Computed values

crystal	space group	case	functional	remark	result	experiment
Ge₂Si₃C₃Sn₂	P3m1, trigonal	As_Sn center (3-fold site), site fraction 1/6	DFT (r2SCAN)	-	density of states N(E) averaged over approximately E_F ± 0.4 eV 0.157 states/eV per atom	-
(100)-oriented InGaSb₂ surface	Pmn2₁, orthorhombic	film 6.6 angstroms in thickness	DFT-LDA	-	ionisation energy 5.10 eV	-
trigonal Te	P3121	(0001) surface, 7.9 Å film	PBE+D3(BJ)	doubtful: it includes the strain energy of another functional's geometry	surface energy γ 0.83 J m⁻²	-
SrFe₂As₂	I4/mmm, tetragonal	-	DFT (PBE)	doubtful	density of states N(E) averaged over approximately E_F ± 0.2 eV 0.664 states/eV per atom	-
TaMoN2	P-3m1	neutral N vacancy, 36-atom cell, from the pure elements	DFT (PBE)	-	E_f 2.46 eV	-
PdNiGe₂	Pmc2₁, orthorhombic	-	SevenNet-l3i5 (machine-learned potential)	-	ΔH_f -0.39 eV atom⁻¹	-
(001)-oriented α-LaC₂ surface	-	film 9.8 angstroms in thickness	r2SCAN+D3(BJ)	-	density of states N(E) averaged over approximately E_F ± 0.2 eV 0.387 states/eV per atom	-
GeSi5N8	Pm	neutral Si vacancy (site 1 of 5), 28-atom cell, from the pure elements	DFT (PBEsol)	-	E_f 11.79 eV	-
W₂SSe₃	Pmc2₁, orthorhombic	atomically thin sheet, 1 monolayer	PBE+D3(BJ)	-	harmonic mean of the directional hole effective masses 0.452 m₀	-
MoGe2	Pnma	(001) surface, 8.5 Å film	DFT-LDA	doubtful: it includes the strain energy of another functional's geometry	surface energy γ 2.59 J m⁻²	-
YScN₂	C2/m, monoclinic	-	DFT (PBE)	-	ΔH_f -1.77 eV atom⁻¹	-
(110)-oriented VNbN₂ surface	Cmc2₁, orthorhombic	film 7.9 angstroms in thickness	DFT (PBEsol)	-	surface energy γ 3.28 J m⁻²	-
In2AlP2Sb	P-3m1	-	DFT (r2SCAN)	-	a 3.820 angstrom; c lattice constant 10.20 angstrom; ρ_calc 5.670 g/cm3; mean nearest-neighbour distance 2.715 angstrom; shortest interatomic distance 2.593 angstrom	-
(001)-oriented FeRu surface	Fd3̄m, cubic	film 7.3 angstroms in thickness	DFT (PBEsol)	not the ground state	spin polarisation near the Fermi level -7.49 %; highest spin magnetic moment among all atomic sites 2.436 Bohr magnetons	-
CuPt-ordered InGaAs₂	-	neutral V_In center, 28 atoms per supercell	WC	doubtful: the moment doesn't fit the electron count, so bands are partly filled on this k-mesh	total magnetic moment per cell 0.770 Bohr magnetons; highest spin magnetic moment among all atomic sites 0.174 Bohr magnetons	-
RuFe2Ni	P4/mmm	(110) surface, 6.3 Å film	MACE-MPA-0 (machine-learned potential)	-	surface energy γ 2.03 J m⁻²	-
Li₃Cl₂Br	P3m1, trigonal	Te_Br center (site 2 of 2), site fraction 1/8	DFT (PBE)	-	energy of substitution 3.25 eV	-
GeO₂	Pa3̄, cubic	-	DFT (PBE)	-	a 4.766 angstrom; ρ_calc 6.418 g/cm3; mean nearest-neighbour distance 1.948 angstrom; shortest interatomic distance 1.948 angstrom	GeO2 (amorphous): density 3.629 g/cm³
Hf₂ZrMoSe₄Te₄	-	atomically thin sheet	DFT (PBEsol)	doubtful	highest spin magnetic moment among all atomic sites 0.616 Bohr magnetons	-
CsBiRe₂O₈	P3̄m1, trigonal	-	PET-MAD-S 1.6 (machine-learned potential)	-	stiffness matrix element C44 11.93 GPa; frequency of the highest optical mode at Γ in the computed cell 948.0 cm^-1; ν_H 0.355; polycrystalline P-wave velocity 2.219 km s⁻¹; shear sound speed (polycrystalline) 1.052 km s⁻¹; Θ_D (elastic) 124.8 K	-
GeSi7	Cmm2	-	DFT (PBE)	-	a 3.882 angstrom; length of lattice vector b 9.484 angstrom; c lattice constant 9.545 angstrom; ρ_calc 2.544 g/cm3; mean nearest-neighbour distance 2.368 angstrom; average distance between Ge and its 4 nearest neighbours 2.422 angstrom	-
BaFe₂P₂O₈	P1̄, triclinic	-	vdW-DF-C09	doubtful: it includes the strain energy of another functional's geometry	ΔH_f -2.22 eV atom⁻¹	-
Ti₃Nb₃Al₂C₄	P3̄m1, trigonal	In_Al center, dopant: In, 25%	DFT (PBEsol)	-	a 3.088 angstrom; c lattice constant 18.89 angstrom; average distance from the dopant site to its 12 nearest neighbors 3.048 angstrom; lattice volume change on a per-atom basis 1.268 %	-
ZnFe7	R-3m	close pair	PET-OMat-S (machine-learned potential)	-	binding energy E_b of the defect pair (negative for attraction) -0.185 eV	-
(0001)-oriented C40 TaSi₂ surface	P6₂22, hexagonal	film 8.8 angstroms in thickness	DFT (PBEsol)	doubtful: it includes the strain energy of another functional's geometry	surface energy γ 2.63 J m⁻²	-
SnSi₃Ge₄	Cm, monoclinic	-	GFN1-xTB (tight binding)	-	calculated energy gap between occupied and unoccupied states 0.091 eV	-
(100)-oriented rutile TiO₂ surface	P4₂/mnm, tetragonal	film 4.6 angstroms in thickness	r2SCAN+rVV10	doubtful: it includes the strain energy of another functional's geometry	surface energy γ 1.13 J m⁻²	TiO2 (rutile, P42/mnm): mean surface energy 2.2 J/m² (surface enthalpy)
GeSi2N4	Cc	Se substituting for N (site 2 of 4), 1 in 16	DFT (PBE)	-	a 6.660 angstrom; length of lattice vector b 9.590 angstrom; c lattice constant 5.883 angstrom; average distance from the dopant site to its 3 nearest neighbors 2.293 angstrom; lattice volume change on a per-atom basis 6.784 %	-
vacancy-ordered double perovskite Cs₂SnI₆	-	Ta_Sn center, site fraction 1/4	DFT (r2SCAN)	-	energy of substitution -0.77 eV	-
rhombohedral Sb₂Se₃	R3̄m, rhombohedral	atomically thin sheet, 1 monolayer	rev-vdW-DF2	-	ionisation energy 5.59 eV	Sb2Se3 (orthorhombic, Pbnm setting, Pnma): ionisation energy 5.13 eV ((100) face, XPS valence band edge and secondary electron cut-off)
(001)-oriented MnP-type PtSi surface	-	film 8.9 angstroms in thickness	PW91	-	density of states N(E) averaged over approximately E_F ± 0.2 eV 0.388 states/eV per atom	-
NbSi₂C₃	P3m1, trigonal	neutral V_Si center (site 2 of 2), 24 atoms per supercell	BLYP	-	density of states N(E) averaged over approximately E_F ± 0.4 eV 0.286 states/eV per atom	-